Calculated properties

| Compound | Space group | System | experiment | Method | Remark | Result |
|---|---|---|---|---|---|---|
| inverse Heusler Fe$_2$CoSi | F$\bar{4}$3m | - | - | DFT (PBEsol) | - | elastic tensor component C$_{12}$ 210.5 GPa; elastic tensor component C$_{44}$ 156.4 GPa; maximum local spin moment 2.622 Bohr magnetons; Poisson's ratio (Hill) 0.317; v$_L$ (polycrystal) 7.030 km s⁻¹; transverse acoustic velocity v$_T$ in polycrystalline form 3.640 km s⁻¹ |
| cubic Co1 Rh1 Ti1 Tl1 | F$\bar{4}$3m | - | - | DFT (PBEsol) | - | elastic tensor component C$_{12}$ 163.4 GPa; elastic tensor component C$_{44}$ 66.04 GPa; maximum local spin moment 0.926 Bohr magnetons; Poisson's ratio (Hill) 0.386; v$_L$ (polycrystal) 4.553 km s⁻¹; transverse acoustic velocity v$_T$ in polycrystalline form 1.962 km s⁻¹ |
| tetragonal Fe1 Ni2 Ti1 | I4/mmm | - | - | r2SCAN meta-GGA | doubtful | elastic tensor component C$_{12}$ 166.6 GPa; elastic tensor component C$_{13}$ 131.1 GPa; elastic tensor component C$_{33}$ 314.1 GPa; elastic tensor component C$_{44}$ 121.6 GPa; maximum local spin moment 2.603 Bohr magnetons; Poisson's ratio (Hill) 0.288 |
| cubic Mn3 Sn1 | Pm$\bar{3}$m | - | Mn3 Sn1 (P63/mmc): ordered moment 2.54 μB (single crystal, for Mn, single-crystal neutron diffraction at 300 K) | DFT (PBEsol) | not the ground state | elastic tensor component C$_{12}$ 120.6 GPa; elastic tensor component C$_{44}$ 121.2 GPa; maximum local spin moment 1.997 Bohr magnetons; Poisson's ratio (Hill) 0.351; v$_L$ (polycrystal) 4.482 km s⁻¹; transverse acoustic velocity v$_T$ in polycrystalline form 2.147 km s⁻¹ |
| cubic Fe1 Ga1 Ni1 Ti1 | F$\bar{4}$3m | - | - | r2SCAN meta-GGA | not the ground state | elastic tensor component C$_{12}$ 128.0 GPa; elastic tensor component C$_{44}$ 112.7 GPa; maximum local spin moment 1.360 Bohr magnetons; Poisson's ratio (Hill) 0.280; v$_L$ (polycrystal) 6.024 km s⁻¹; transverse acoustic velocity v$_T$ in polycrystalline form 3.333 km s⁻¹ |
| tetragonal Al1 Co1 Mn1 | I4mm | - | - | DFT (PBEsol) | - | elastic tensor component C$_{12}$ 80.61 GPa; elastic tensor component C$_{13}$ 143.6 GPa; elastic tensor component C$_{33}$ 209.0 GPa; elastic tensor component C$_{44}$ 140.7 GPa; maximum local spin moment 1.994 Bohr magnetons; Poisson's ratio (Hill) 0.264 |
| VMnNi2 | I4/mmm | - | - | r2SCAN meta-GGA | doubtful | elastic tensor component C$_{12}$ 143.5 GPa; elastic tensor component C$_{13}$ 126.1 GPa; elastic tensor component C$_{33}$ 312.9 GPa; elastic tensor component C$_{44}$ 136.0 GPa; maximum local spin moment 3.177 Bohr magnetons; Poisson's ratio (Hill) 0.265 |
| cubic Co1 Ru2 Sb1 | Fm$\bar{3}$m | - | - | DFT (PBEsol) | - | elastic tensor component C$_{12}$ 196.2 GPa; elastic tensor component C$_{44}$ 109.8 GPa; maximum local spin moment 1.819 Bohr magnetons; Poisson's ratio (Hill) 0.338; v$_L$ (polycrystal) 5.588 km s⁻¹; transverse acoustic velocity v$_T$ in polycrystalline form 2.764 km s⁻¹ |
| VMnFeGa | F-43m | - | - | r2SCAN meta-GGA | doubtful | elastic tensor component C$_{12}$ 118.0 GPa; elastic tensor component C$_{44}$ 106.5 GPa; maximum local spin moment 3.507 Bohr magnetons; orbital magnetic moment of the most magnetic element 0.016 Bohr magnetons; Poisson's ratio (Hill) 0.357; v$_L$ (polycrystal) 4.883 km s⁻¹ |
| cubic Hf1 Ir2 Mn1 | Fm$\bar{3}$m | - | - | r2SCAN meta-GGA | - | elastic tensor component C$_{12}$ 198.2 GPa; elastic tensor component C$_{44}$ 124.1 GPa; maximum local spin moment 4.156 Bohr magnetons; Poisson's ratio (Hill) 0.357; v$_L$ (polycrystal) 4.368 km s⁻¹; transverse acoustic velocity v$_T$ in polycrystalline form 2.062 km s⁻¹ |
| cubic Co2 Ga1 Ge1 | Fm$\bar{3}$m | cell parameters taken from Co$_2$AlGe | - | BEEF-vdW | - | elastic tensor component C$_{12}$ 146.6 GPa; elastic tensor component C$_{44}$ 59.60 GPa; maximum local spin moment 0.655 Bohr magnetons; Poisson's ratio (Hill) 0.356; v$_L$ (polycrystal) 5.397 km s⁻¹; transverse acoustic velocity v$_T$ in polycrystalline form 2.553 km s⁻¹ |
| WFe2Ni | P4/mmm | - | - | r2SCAN meta-GGA | - | elastic tensor component C$_{12}$ 263.6 GPa; elastic tensor component C$_{13}$ 176.2 GPa; elastic tensor component C$_{33}$ 286.5 GPa; elastic tensor component C$_{44}$ 179.6 GPa; maximum local spin moment 1.726 Bohr magnetons; orbital magnetic moment of the most magnetic element 0.042 Bohr magnetons |
| hexagonal Mn1 U2 | P6/mmm | - | - | DFT (PBEsol) | - | elastic tensor component C$_{12}$ 187.3 GPa; elastic tensor component C$_{13}$ 45.50 GPa; elastic tensor component C$_{33}$ 402.5 GPa; elastic tensor component C$_{44}$ 123.2 GPa; maximum local spin moment 1.506 Bohr magnetons; Poisson's ratio (Hill) 0.239 |
| FeB2 | P6/mmm | - | - | vdW-DF2 | doubtful: it relaxed to a cell whose proportions differ from the given one's by over 8% | elastic tensor component C$_{12}$ 262.6 GPa; elastic tensor component C$_{13}$ 131.7 GPa; elastic tensor component C$_{33}$ 217.8 GPa; elastic tensor component C$_{44}$ 52.97 GPa; maximum local spin moment 0.716 Bohr magnetons; Poisson's ratio (Hill) 0.348 |
| face-centered cubic Ni | - | - | C12 147 GPa (single crystal, bulk value, ultrasonic), C44 124 GPa (298 K), ordered moment 0.6 μB (for Ni, reduced to saturation at 0 K), Poisson's ratio 0.3 (annealed), longitudinal speed of sound 5700 m/s, or 5.7 km/s (293 K), transverse speed of sound 3.016 km/s (298 K, quasi-isotropic) | r2SCAN meta-GGA | - | elastic tensor component C$_{12}$ 169.9 GPa; elastic tensor component C$_{44}$ 144.3 GPa; maximum local spin moment 0.753 Bohr magnetons; Poisson's ratio (Hill) 0.288; v$_L$ (polycrystal) 6.194 km s⁻¹; transverse acoustic velocity v$_T$ in polycrystalline form 3.378 km s⁻¹ |
| tetragonal Co2 Ge1 Mg1 | P4/mmm | - | - | DFT (PBEsol) | - | elastic tensor component C$_{12}$ 69.49 GPa; elastic tensor component C$_{13}$ 137.3 GPa; elastic tensor component C$_{33}$ 195.5 GPa; elastic tensor component C$_{44}$ 104.8 GPa; maximum local spin moment 0.070 Bohr magnetons; Poisson's ratio (Hill) 0.286 |
| cubic Mg1 Mn1 Pt1 Rh1 | F$\bar{4}$3m | - | - | r2SCAN meta-GGA | - | elastic tensor component C$_{12}$ 119.7 GPa; elastic tensor component C$_{44}$ 97.31 GPa; maximum local spin moment 4.051 Bohr magnetons; Poisson's ratio (Hill) 0.290; v$_L$ (polycrystal) 4.874 km s⁻¹; transverse acoustic velocity v$_T$ in polycrystalline form 2.650 km s⁻¹ |
| tetragonal Co1 In1 Re1 | I4mm | - | - | DFT (PBEsol) | - | elastic tensor component C$_{12}$ 143.4 GPa; elastic tensor component C$_{13}$ 153.7 GPa; elastic tensor component C$_{33}$ 257.4 GPa; elastic tensor component C$_{44}$ 67.15 GPa; maximum local spin moment 0.315 Bohr magnetons; Poisson's ratio (Hill) 0.341 |
| V2CoNi3 | P4/mmm | - | - | DFT (PBEsol) | - | elastic tensor component C$_{12}$ 78.82 GPa; elastic tensor component C$_{13}$ 176.6 GPa; elastic tensor component C$_{33}$ 347.9 GPa; elastic tensor component C$_{44}$ 150.4 GPa; Poisson's ratio (Hill) 0.309; v$_L$ (polycrystal) 6.556 km s⁻¹ |
| NbRuCoGa | F-43m | - | - | r2SCAN meta-GGA | - | elastic tensor component C$_{12}$ 187.4 GPa; elastic tensor component C$_{44}$ 112.6 GPa; maximum local spin moment 1.190 Bohr magnetons; Poisson's ratio (Hill) 0.340; v$_L$ (polycrystal) 5.790 km s⁻¹; transverse acoustic velocity v$_T$ in polycrystalline form 2.851 km s⁻¹ |
| cubic Li1 Mn1 Ru2 | Fm$\bar{3}$m | - | - | r2SCAN meta-GGA | not the ground state; doubtful | elastic tensor component C$_{12}$ 147.6 GPa; elastic tensor component C$_{44}$ 77.06 GPa; maximum local spin moment 3.088 Bohr magnetons; Poisson's ratio (Hill) 0.413; v$_L$ (polycrystal) 4.658 km s⁻¹; transverse acoustic velocity v$_T$ in polycrystalline form 1.791 km s⁻¹ |
| cubic Fe1 Mn1 Mo1 Zn1 | F$\bar{4}$3m | - | - | DFT (PBEsol) | - | elastic tensor component C$_{12}$ 204.1 GPa; elastic tensor component C$_{44}$ 132.5 GPa; maximum local spin moment 0.721 Bohr magnetons; Poisson's ratio (Hill) 0.327; v$_L$ (polycrystal) 6.300 km s⁻¹; transverse acoustic velocity v$_T$ in polycrystalline form 3.196 km s⁻¹ |
| cubic Co1 Ir1 | Pm$\bar{3}$m | cell parameters taken from IrAl | - | r2SCAN meta-GGA | - | elastic tensor component C$_{12}$ 204.1 GPa; elastic tensor component C$_{44}$ 159.3 GPa; maximum local spin moment 2.325 Bohr magnetons; Poisson's ratio (Hill) 0.323; v$_L$ (polycrystal) 4.782 km s⁻¹; transverse acoustic velocity v$_T$ in polycrystalline form 2.447 km s⁻¹ |
| cubic Fe1 Ni1 Ta1 Ti1 | F$\bar{4}$3m | - | - | r2SCAN meta-GGA | doubtful | elastic tensor component C$_{12}$ 149.9 GPa; elastic tensor component C$_{44}$ 74.84 GPa; maximum local spin moment 1.654 Bohr magnetons; Poisson's ratio (Hill) 0.349; v$_L$ (polycrystal) 5.025 km s⁻¹; transverse acoustic velocity v$_T$ in polycrystalline form 2.420 km s⁻¹ |
| rhombohedral C1 Mg1 Mn2 | R3m | - | - | DFT (PBEsol) | - | elastic tensor component C$_{12}$ 6.12 GPa; elastic tensor component C$_{13}$ 64.67 GPa; elastic tensor component C$_{33}$ 228.4 GPa; elastic tensor component C$_{44}$ 64.51 GPa; maximum local spin moment 1.869 Bohr magnetons; Poisson's ratio (Hill) 0.191 |
| tetragonal Co2 Si2 U1 | P4/nmm | - | - | DFT (PBEsol) | - | elastic tensor component C$_{12}$ 122.8 GPa; elastic tensor component C$_{13}$ 172.8 GPa; elastic tensor component C$_{33}$ 276.5 GPa; elastic tensor component C$_{44}$ 61.50 GPa; Poisson's ratio (Hill) 0.358; v$_L$ (polycrystal) 5.351 km s⁻¹ |
| TiN | P-6m2 | - | TiN (Fm-3m): Poisson's ratio 0.22 (ceramic) | r2SCAN meta-GGA | - | elastic tensor component C$_{12}$ 166.8 GPa; elastic tensor component C$_{13}$ 67.40 GPa; elastic tensor component C$_{33}$ 715.4 GPa; elastic tensor component C$_{44}$ 120.5 GPa; maximum local spin moment 0.623 Bohr magnetons; Poisson's ratio (Hill) 0.232 |
| tetragonal Ag1 Co1 | P4/nmm | - | - | DFT (PBEsol) | - | elastic tensor component C$_{12}$ 92.35 GPa; elastic tensor component C$_{13}$ 133.8 GPa; elastic tensor component C$_{33}$ 182.4 GPa; elastic tensor component C$_{44}$ 70.92 GPa; maximum local spin moment 1.668 Bohr magnetons; magnetocrystalline anisotropy energy density (positive for an easy axis) -1.268 MJ/m³ |
| MoNi3 | R-3m | - | - | DFT (PBEsol) | - | elastic tensor component C$_{12}$ 227.4 GPa; elastic tensor component C$_{13}$ 131.7 GPa; elastic tensor component C$_{33}$ 416.3 GPa; elastic tensor component C$_{44}$ 86.38 GPa; maximum local spin moment 0.242 Bohr magnetons; Poisson's ratio (Hill) 0.374 |
| trigonal Mn1 Ni1 Sb2 | P$\bar{3}$m1 | - | - | DFT (PBEsol) | not the ground state | elastic tensor component C$_{12}$ 64.93 GPa; elastic tensor component C$_{13}$ 83.51 GPa; elastic tensor component C$_{33}$ 151.3 GPa; elastic tensor component C$_{44}$ 75.52 GPa; maximum local spin moment 2.774 Bohr magnetons; Poisson's ratio (Hill) 0.295 |
| cubic Co1 Ta1 | Pm$\bar{3}$m | - | - | r2SCAN meta-GGA | not the ground state | elastic tensor component C$_{12}$ 161.8 GPa; elastic tensor component C$_{44}$ 107.0 GPa; maximum local spin moment 1.669 Bohr magnetons; Poisson's ratio (Hill) 0.305; v$_L$ (polycrystal) 5.057 km s⁻¹; transverse acoustic velocity v$_T$ in polycrystalline form 2.679 km s⁻¹ |
| rhombohedral Ag1 S2 Sm1 | R$\bar{3}$m | - | - | DFT (PBEsol) | - | elastic tensor component C$_{12}$ 70.01 GPa; elastic tensor component C$_{13}$ 54.85 GPa; elastic tensor component C$_{33}$ 75.16 GPa; elastic tensor component C$_{44}$ 13.47 GPa; maximum local spin moment 5.291 Bohr magnetons; Poisson's ratio (Hill) 0.388 |